1. Cr2Ga (I4/mcm): WC reflectance at 589 nm 61.03 %, refractive index at 589 nm 4.027, extinction coefficient at 589 nm 4.008, refractive index at 193 nm 2.171, extinction coefficient at 193 nm 2.241
2. Pb5Ge3O8 (Cm, No. 8): HSE06 mean distance from the Ge site to its 6 nearest neighbours 2.521 Å
3. L12 Cu3Pd, -0.75% axial strain in the [110] direction: EAM (force field) energy relative to the unstrained cell 0.197 meV/atom, uniaxial stress, positive in tension -0.688 GPa
4. PbZn2O3 (Immm), at 5 GPa: r²SCAN+D3(BJ) volume 12.0 Å³/atom
5. zinc-blende Si0.5Ge0.5, +1% axial strain in the [001] direction: PBEsol hole mass (harmonic mean over directions) 0.152 m_e, energy relative to the unstrained cell 0.698 meV/atom, uniaxial stress, positive in tension 1.108 GPa
6. NiAuAgSb (P3m1, No. 156): HSE06 computed band gap 0.00 eV
7. PbAlFe (I4mm, No. 107): SCAN volume 18.8 Å³/atom
8. MnCsC3N3 (Fm-3m, No. 225), -2.25% axial strain in the [111] direction: PBEsol density of states within about 0.4 eV of the Fermi level 0.232 states/eV per atom, spin polarisation near the Fermi level -90.27 %, largest spin moment on one atom 1.443 μB, energy relative to the unstrained cell 0.612 meV/atom, uniaxial stress, positive in tension -0.564 GPa
9. AlPdGd (Pnma, No. 62): PBEsol computed band gap 0.00 eV
10. Fe3MnTe4 (P-42m, No. 111): LDA computed band gap 0.00 eV
11. Al7Ta6 (R-3m, No. 166), -1% axial strain in the [11-20] direction: r2SCAN density of states within about 0.4 eV of the Fermi level 0.563 states/eV per atom, energy relative to the unstrained cell 1.407 meV/atom, uniaxial stress, positive in tension -2.818 GPa
12. Ba2IrNiO6 (Fm-3m): r2SCAN (remark: doubtful: the cell isn't fully relaxed) net magnetic moment 0.50 μB/atom
13. ZnCd7S6Se2 (P3m1, No. 156): SevenNet-0 (machine-learned potential) formation energy -0.65 eV/atom
14. rock-salt HgSe, rock-salt (B1) input geometry: PBEsol formation energy -0.12 eV/atom; vs experiment: HgSe (sphalerite, F-43m): formation enthalpy = -58.6 kJ/mol
15. B2 NiTi (Pm-3m): PBEsol volume 13.1 Å³/atom; vs experiment: NiTi (P21/m): volume = 13.64 Å³/atom (diffraction)
16. MoRe4Ta2 (C2/m, No. 12): HSE06 computed band gap 0.00 eV